Computed values

At the LDA level, Mg2BaSb2 (P-3m1) shows a hole mass (harmonic mean over directions) of 0.223 m_e.

At the GGA-PBEsol level, Rb2AgBiCl6 (Fm-3m) (on the lattice of Cs2AgBiCl6) shows a hole mass (harmonic mean over directions) of 0.391 m_e.

According to PBE+D3, BN (F-43m) (+1% biaxial strain in the (110) plane) has a hole mass (harmonic mean over directions) of 0.523 m_e, an energy relative to the unstrained cell of 3.483 meV/atom and a mean in-plane stress, positive in tension of 9.748 GPa.

According to PBE+D4, B1 NaBr has a hole mass (harmonic mean over directions) of 0.998 m_e.

At the GGA-PBEsol level, cristobalite-type BPO4 (I-4) (+3% biaxial strain in the (100) plane) shows a hole mass (harmonic mean over directions) of 3.866 m_e, a shear modulus (Hill average) of 59.80 GPa, a Young's modulus (Hill average) of 126.3 GPa, an energy relative to the unstrained cell of 11.03 meV/atom and a mean in-plane stress, positive in tension of 5.528 GPa.

According to rSCAN, wurtzite InP (P63mc) has a hole mass (harmonic mean over directions) of 0.202 m_e. Experiment gives InP (P63mc) a hole mass of 0.25 m_e (nanostructure, in the basal plane, magneto-photoluminescence up to 29 T).

At the GGA-PBEsol level, hexagonal La2O2S (+2.4% equibiaxial strain in (0001)) shows a hole mass (harmonic mean over directions) of 1.901 m_e, an energy relative to the unstrained cell of 12.17 meV/atom and a mean in-plane stress, positive in tension of 4.071 GPa.

According to PBE+D3(BJ), rock-salt BaTe (Fm-3m) (-2% biaxial strain in the (110) plane) has a hole mass (harmonic mean over directions) of 0.273 m_e, an energy relative to the unstrained cell of 7.124 meV/atom and a mean in-plane stress, positive in tension of -1.385 GPa.